DFT results

1. β-SrCN₂: r2SCAN+rVV10 density 3.12 g/cm³, energy above competing phases -391 meV/atom, cohesive energy 5.82 eV/atom
2. Rb₂TiBr₆ in Fm3̄m, no. 225: the Bethe-Salpeter equation (on r2SCAN's bands) binding energy of the lowest singlet exciton by the Bethe-Salpeter equation 1.224 eV, height of the first bright exciton above the lowest singlet 404 meV, total oscillator strength of the first bright exciton 1.05 per nm³, height of the lowest singlet exciton above the lowest triplet 137.7 meV
3. InNb₂CS₂ in P3̄m1, no. 164: r2SCAN+rVV10 lowest plasma frequency of any direction 1.17 eV, highest plasma frequency of any direction 5.95 eV, root-mean-square Fermi velocity 6.88 10⁵ m/s, resistivity times mean free path 16.3 10⁻¹⁶ Ω m², resistivity times mean free path, along the best axis 11.3 10⁻¹⁶ Ω m², resistivity times mean free path, along the worst axis 159.3 10⁻¹⁶ Ω m²
4. Cs2ZrSCl4 in P4mm: r2SCAN, of the electrons alone, at long wavelengths refractive index 1.773, birefringence 0.383
5. CoTe2 in Pnnm: PBEsol logarithmic mean energy of the phonons that couple 15.6 meV, London penetration depth without defects 60 nm, coherence length without defects 1639 nm, product of λ and the phonons' mean square energy 129 meV²
6. Zr₂Rh in P6₂22, no. 180, temperature: 300: PET-OMAD, anharmonic (SCPH), on a structure that the potential relaxed and DFT didn't lowest static frequency in the superlattice at 300 K by SCPH in a learned potential 19 cm⁻¹, static frequency of the softest mode that doubles the cell at 300 K by SCPH in a learned potential 19 cm⁻¹, anharmonicity σ, with zero-point motion, at 300 K by SCPH in a learned potential 0.23, vibrational free energy at 300 K by SCPH in a learned potential -46.4 meV per atom, temperature from which it is stable by SCPH in a learned potential 0.0 K, anharmonicity σ, without zero-point motion, at 300 K by SCPH in a learned potential 0.23
7. Ga₂Al₃SiSb₄ in C2, no. 5: PBEsol, Reuss's bound at 300 K Reuss bulk modulus at 300 K by PBEsol 53.7 GPa
8. delafossite CuAlO₂ in R3̄m, no. 166: r²SCAN electronic permittivity by r2SCAN 5.25 [experimental value: electronic permittivity 5.1 (single crystal, in the basal plane, fit to refractive-index dispersion from interference fringes)]
9. Bi₂Ti₂S₅ in P3̄m1, no. 164: r2SCAN+D4, from the optical spectrum plasma energy of the free electrons 3.69 eV
10. Zr₂Ga in I4/mcm, no. 140: r²SCAN formation energy -0.53 eV/atom [experimental value: formation enthalpy -160 kJ/mol (give or take 0.022, by direct synthesis calorimetry)]
11. Tl2MgCl2F2 in I4/mmm: DD-r2SCANH with spin-orbit coupling theoretical band gap 4.76 eV
12. LaAu₃In₄ in P4/mmm, no. 123: r²SCAN highest zone-centre line's slope with pressure 4.28 cm⁻¹ per GPa, highest zone-centre line's Grüneisen parameter 2.30, highest Raman-active line's slope with pressure 4.28 cm⁻¹ per GPa, least Grüneisen parameter of a zone-centre line above 50 cm⁻¹ 1.92, bulk modulus under hydrostatic pressure 85 GPa
13. MgPd₆Pb in Fm3̄m, no. 225: phonons alone in r2SCAN, at 300 K mean free path of electrons at 300 K in r2SCAN 9.1 nm
14. TlBaSe₂ in I4̄2m, no. 121: r2SCAN+rVV10 density 6.94 g/cm³, energy above competing phases 24 meV/atom, cohesive energy 3.85 eV/atom
15. YAgAl₃ in I4̄m2, no. 119: r²SCAN density 4.71 g/cm³, energy above competing phases 28 meV/atom, cohesive energy 3.93 eV/atom, states at Fermi level 0.22 per eV per atom
16. CsTl₇(TeO₃)₄ in P1, no. 1: r2SCAN+rVV10 largest Brillouin figure n⁷p²/ρv 1086.2 10⁻⁹ m² s/kg, change of the mean refractive index with pressure 70.40 10⁻³ per GPa, largest stress-optic coefficient 56.21 per TPa, largest acousto-optic figure of merit for longitudinal sound 317.1 10⁻¹⁵ s³/kg
17. TaFe₂ in I4/mmm, no. 139: r2SCAN, from the Fermi surface mean plasma frequency 4.83 eV
18. BaSb₂S₄ in C2/m, no. 12: an independent-particle absorption spectrum (r2SCAN+rVV10, shifted to HSE06's gap) birefringence at 589 nm 0.851, refractive index at 589 nm 3.41, theoretical height of the onset of absorption above the band gap 0.21 eV
19. ferroelectric LiTaO₃: HSE06 electronic permittivity 4.32, lowest optical vibration at Γ 145 cm⁻¹, highest vibration at Γ, with the longitudinal shift 933 cm⁻¹ [experimental value: electronic permittivity 4.75 (single crystal, at 500 nm, along c, square of index near 500 nm, not long-wavelength limit)]
20. Ba(N₃)₂ in C2/m, no. 12: HSE06 volume 18.3 Å³/atom
21. B1 BaO, gap: G0W0: the Bethe-Salpeter equation (on r2SCAN's bands) binding energy of the lowest singlet exciton by the Bethe-Salpeter equation 0.347 eV, height of the first bright exciton above the lowest singlet 227 meV, separation of the lowest singlet from the first that isn't dark 227 meV, height of the lowest singlet exciton above the lowest triplet 18.2 meV [experimental value: exciton binding energy 56 meV]
22. WO3 in Fd-3m: r2SCAN+rVV10 volume 16.7 Å³/atom [experimental value: WO3 (P21/c): volume 13.22 Å³/atom (diffraction)]
23. CaCoN in P42/mmc: r²SCAN formation energy -0.71 eV/atom
24. RbSbO₂ in C2/c, no. 15: HSE06 theoretical least direct gap 3.32 eV, density 4.55 g/cm³, energy above competing phases -42 meV/atom